{"formula": "zinc-blende Sn0.5Ge0.5", "xc": "r2SCAN meta-GGA", "volume [Å³/atom]": 28.8}
{"formula": "ordered W0.25Mo0.75Te2", "sg": "Imm2", "case": "+1% uniaxial strain parallel to [001]", "xc": "rev-vdW-DF2", "volume [Å³/atom]": 25.5}
{"formula": "SiO2", "sg": "C2/c", "case": "+3% uniaxial strain parallel to [001]", "lab value": "unstrained SiO2 (C2/c): volume 17.22 Å³/atom (diffraction)", "xc": "PET-MAD-S 1.6+D3(BJ) (machine-learned potential)", "volume [Å³/atom]": 14.1}
{"formula": "Na2TaNbO6", "sg": "Pmm2", "xc": "r2SCAN meta-GGA", "volume [Å³/atom]": 12.4}
{"formula": "GaAlAs2", "sg": "P3m1", "case": "+1% biaxial strain in the (0001) plane", "xc": "GFN1-xTB (tight binding)", "volume [Å³/atom]": 23.2}
{"formula": "Ti8C5", "sg": "R-3m", "xc": "PET-OMat-S (machine-learned potential)", "volume [Å³/atom]": 12.4}
{"formula": "K2Zn3N2Te", "sg": "P6/mmm", "case": "at a pressure of 1 GPa", "xc": "DFT-LDA", "volume [Å³/atom]": 23.0}
{"formula": "KF", "sg": "Fm-3m", "lab value": "volume 19.11 Å³/atom (diffraction)", "xc": "DFT (PBEsol)", "volume [Å³/atom]": 18.7}
{"formula": "ordered W0.5Mo0.5S2", "sg": "C2/m", "case": "at a pressure of 3 GPa", "xc": "PET-OMAD-S+D3(BJ) (machine-learned potential)", "volume [Å³/atom]": 15.8}
{"formula": "rock-salt HfN", "sg": "Fm-3m", "lab value": "volume 11.53 Å³/atom (diffraction)", "xc": "DFT (PBEsol)", "volume [Å³/atom]": 11.4}
{"formula": "SrAl2HfO6", "sg": "Imm2", "case": "+3% biaxial strain in the (100) plane", "xc": "DFT (PBE)", "volume [Å³/atom]": 11.1}
{"formula": "LiZnVS4", "sg": "I-4", "case": "at a pressure of 0.5 GPa", "xc": "DFT (PBE)", "volume [Å³/atom]": 22.6}
{"formula": "cubic Sr2MgWO6", "xc": "revTPSS", "volume [Å³/atom]": 12.5}
{"formula": "HfZrTiN3", "sg": "P3m1", "case": "+0.8% isotropic strain within the (0001) plane", "xc": "r2SCAN meta-GGA", "volume [Å³/atom]": 11.2}
{"formula": "SrGaAl2As", "sg": "P3m1", "xc": "AM05", "volume [Å³/atom]": 23.0}
{"formula": "Zn4OsN4", "sg": "P-43m", "xc": "PET-OMat-S (machine-learned potential)", "volume [Å³/atom]": 13.6}
{"formula": "Na2AgI3", "sg": "P-3m1", "case": "-0.8% isotropic strain within the (0001) plane", "xc": "DFT (PBEsol)", "volume [Å³/atom]": 30.4}
{"formula": "BaPbTi2O6", "sg": "Pmm2", "case": "-2% uniaxial strain parallel to [001]", "xc": "SevenNet-0 (machine-learned potential)", "remark": "doubtful: it relaxed to a cell whose proportions differ from the given one's by over 8%", "volume [Å³/atom]": 13.9}
{"formula": "ordered Sn0.75Si0.25O2", "sg": "C2/m", "xc": "PET-OMAD-S (machine-learned potential)", "volume [Å³/atom]": 11.0}
{"formula": "Ba2ZrHfO6", "sg": "P4/mmm", "xc": "DFT (PBE)", "volume [Å³/atom]": 14.9}
{"formula": "3R-CuAlO2", "lab value": "volume 10.04 Å³/atom (diffraction)", "xc": "PW91", "volume [Å³/atom]": 10.3}
{"formula": "Cd4Ga2O7", "sg": "P63/mmc", "xc": "PET-OMat-S (machine-learned potential)", "volume [Å³/atom]": 14.3}
{"formula": "HfZrO4", "sg": "Pc", "case": "-1.6% uniaxial strain along [001]", "xc": "DFT (PBEsol)", "volume [Å³/atom]": 11.0}
{"formula": "PbGe", "sg": "P63mc", "xc": "PW91", "volume [Å³/atom]": 33.7}
{"formula": "InAsF4", "sg": "Cmmm", "xc": "PET-MAD-S 1.6 (machine-learned potential)", "volume [Å³/atom]": 18.5}
{"formula": "WMo2N3", "sg": "Cm", "xc": "DFT (PBEsol)", "volume [Å³/atom]": 9.9}
{"formula": "InGaNAs", "sg": "P3m1", "xc": "PET-OMAD-S (machine-learned potential)", "volume [Å³/atom]": 18.7}
{"formula": "Hg3ZnCdSeTe4", "sg": "Cm", "xc": "r2SCAN meta-GGA", "volume [Å³/atom]": 32.6}
{"formula": "WTiRu2O8", "sg": "P2/m", "case": "+0.75% uniaxial strain parallel to [001]", "xc": "PET-MAD-S 1.6 (machine-learned potential)", "volume [Å³/atom]": 10.7}
{"formula": "MgHfHg6", "sg": "P-6m2", "case": "-2.25% uniaxial strain parallel to [0001]", "xc": "DFT (PBE)", "volume [Å³/atom]": 22.2}
{"formula": "K2HgAs", "sg": "P63/mmc", "xc": "DFT-LDA", "volume [Å³/atom]": 28.7}
{"formula": "Hg2AsBr", "sg": "P3m1", "xc": "DFT (PBE)", "volume [Å³/atom]": 34.1}